C4H9ClN2 (C2/c): calculated and measured properties

Volume. Experiment gives 9.49 Å³/atom (293 K, diffraction). Calculations give 9.02 Å³/atom with r2SCAN+rVV10.